Formula	Space group	Case	Functional	Remark	Result	observed
Y<sub>5</sub>HfP<sub>6</sub>	C2/m	-	r²SCAN	-	a-axis lattice constant 6.850 Å; length of lattice vector b 11.86 Å; unit cell dimension c 6.850 Å; density ρ 5.120 g/cc; nearest-neighbor distance averaged over all atoms 2.740 Å; ∠(a, c) of the conventional cell 109.5 degrees	-
Ga<sub>4</sub>AlPSb<sub>4</sub>	R3m	Si substitutional on Ga (site 3 of 4), substitution level 1/12	N12	-	substitutional energy 1.2 eV	-
RbScO2	-	(110) film, about 10 Å thick (on the ordered crystal's own axes), with K for the outermost Rb	HISS	-	E<sub>vac</sub> − E<sub>CBM</sub> 1.2 eV	-
TiVC	I-42d	-	GGA-PBEsol	-	V/N 12 Å³/atom	-
Cu<sub>2</sub>InAlS<sub>2</sub>Se<sub>2</sub> (100) surface	C2	11.0 Å thick film	LDA	-	ionisation energy 4.9 eV	-
CaAg<sub>2</sub>ZnF<sub>8</sub>	C2/m	neutral interstitial Cu, 24-site supercell, all Δμ = 0 relative to the elemental phases	r2SCAN+D3(BJ)	doubtful: it includes the strain energy of another functional's geometry	formation enthalpy -2.3 eV	-
La<sub>4</sub>Zn<sub>3</sub>Ga	R-3m	-	LDA	doubtful: it includes the strain energy of another functional's geometry	heat of formation -0.3 eV atom⁻¹	-
NaPbIrH<sub>6</sub>	F-43m	-	GGA-PBEsol	-	theoretical smallest direct gap 1.806 eV	-
ScCo<sub>4</sub>Al<sub>8</sub>	Immm	Pb substitutional on Al (next to 5 Al, 4 Co and 1 Sc), substitution level 1/16	r²SCAN	-	substitutional energy 2.0 eV	-
Hf<sub>3</sub>ZrSe<sub>12</sub>	Cm	-	MS1	doubtful: it includes the strain energy of another functional's geometry	heat of formation -1.1 eV atom⁻¹	-
Zr5NiZn4	P4/mmm	(110) surface, 9.2 Å film	GGA-PBEsol	-	near-Fermi-level density of states (DOS, window half-width ≈ 0.2 eV) 1.037 states/eV per atom	-
RhTeS<sub>2</sub> (11-20) surface	R-3m	3.5 Å thick film	HSE06	doubtful	near-Fermi-level density of states (DOS, window half-width ≈ 0.2 eV) 0.342 states/eV per atom	-
TiPd<sub>2</sub>Au<sub>4</sub>	C2/m	-	EAM (force field)	-	VRH shear modulus G 31.25 GPa; E<sub>VRH</sub> 87.94 GPa; polycrystalline Poisson's ratio ν (Hill average) 0.407; aggregate compressional wave velocity V<sub>P</sub> 3.645 km/s; aggregate shear-wave velocity V<sub>S</sub> 1.444 km/s; Debye temperature Θ<sub>D</sub> from the average sound velocity 191.0 K	-
Pd2In3	P-3m1	-	r²SCAN	-	a-axis lattice constant 4.557 Å; unit cell dimension c 5.572 Å; density ρ 9.235 g/cc; nearest-neighbor distance averaged over all atoms 2.757 Å; shortest interatomic distance 2.756 Å	a = 4.535, c = 5.512 Å (D5_13)
Cu<sub>7</sub>BiO<sub>12</sub>	Im-3	neutral Cu monovacancy (6-fold site), supercell size: 40 atoms	r²SCAN	-	near-Fermi-level density of states (DOS, window half-width ≈ 0.4 eV) 0.459 states/eV per atom	-
6H-SiC	-	Ni substitutional on Si (site 3 of 3), substitution level 1/24	r²SCAN	doubtful: the moment doesn't fit the electron count, so bands are partly filled on this k-mesh	net magnetic moment of the simulation cell (spin only) 1.625 μB; largest atomic spin magnetic moment 0.920 μB	-
Rh<sub>5</sub>Zn (101) surface	P4/mmm	5.2 Å thick film	r2SCAN+D3(BJ)-ATM	-	surface energy 2.6 J m⁻²	-
SrCuAuSn<sub>2</sub>	P1	-	r²SCAN	-	density ρ 8.103 g/cc; nearest-neighbor distance averaged over all atoms 2.792 Å; mean separation ⟨d⟩ between copper and its 6 closest neighbors 2.722 Å; mean separation ⟨d⟩ between gold and its 6 closest neighbors 2.734 Å	-
RuAsTe (001) surface	P2<sub>1</sub>/c	14.7 Å thick film	rSCAN	doubtful: it includes the strain energy of another functional's geometry	surface energy 1.1 J m⁻²	-
O2I	P21/c	-	r2SCAN+D3(BJ)	-	a-axis lattice constant 7.742 Å; length of lattice vector b 6.707 Å; unit cell dimension c 8.314 Å	a = 8.483, b = 6.696, c = 8.33 Å (diffraction, on the paper's own axes)
BaPbUCoO<sub>6</sub>	F-43m	-	HSE06	doubtful	near-Fermi-level density of states (DOS, window half-width ≈ 0.4 eV) 0.341 states/eV per atom; DOS spin polarization near E<sub>F</sub> -99.96 %	-
γ-Nb<sub>4</sub>N<sub>3</sub>	I4/mmm	Zn substitutional on Nb (5-fold site), substitution level 1/20	r²SCAN	-	substitutional energy 2.1 eV	-
Y<sub>2</sub>ScRh<sub>3</sub> (010) surface	Cmmm	14.1 Å thick film	r²SCAN	-	work function Φ 3.4 eV	-
HfNb<sub>2</sub>TiO<sub>8</sub>	Pm	N substitutional on O (site 4 of 8), substitution level 1/16	r²SCAN	doubtful	substitutional energy 2.3 eV	-
FeVO<sub>4</sub>	I-4m2	W substitutional on vanadium, substitution level 1/4	DD-RSH-CAM	-	theoretical widest gap in the density of states around E<sub>F</sub> 2.582 eV; theoretical occupied-unoccupied gap 2.157 eV; net magnetic moment of the simulation cell (spin only) 1 μB; largest atomic spin magnetic moment 4.204 μB	undoped FeVO4 (P-1): optical gap 2.1 eV
WVO<sub>4</sub> (100) surface	P-42<sub>1</sub>m	9.4 Å thick film	HISS	doubtful	theoretical band gap 1.1 eV	-
BaAuO<sub>2</sub>	P6<sub>3</sub>/mmc	-	HSE06	doubtful: the cells may be in different spin or electronic states, so their differences needn't come from the stated change	near-Fermi-level density of states (DOS, window half-width ≈ 0.4 eV) 1.059 states/eV per atom	-
HfZrPtSe<sub>6</sub>	Cm	-	rVV10	-	heat of formation -0.9 eV atom⁻¹	-
Nb<sub>4</sub>W<sub>3</sub>C<sub>3</sub>N<sub>4</sub>	P3m1	-	GGA-PBEsol	-	elastic constant C<sub>33</sub> 843.2 GPa; elastic constant C<sub>44</sub> 224.3 GPa; polycrystalline Poisson's ratio ν (Hill average) 0.230	-
W<sub>3</sub>Mo	P4/mmm	neutral W-on-Mo antisite, 32-atom supercell, W-rich conditions	GGA-PBEsol	-	formation enthalpy 0.0 eV	-
Y2Sb	I4/mmm	(100) surface, 4.4 Å film	HSE06	-	theoretical band gap 0.0 eV	-
Ti4MoC4	I4/m	(100) surface, 6.8 Å film	HSE06	-	near-Fermi-level density of states (DOS, window half-width ≈ 0.2 eV) 0.319 states/eV per atom	-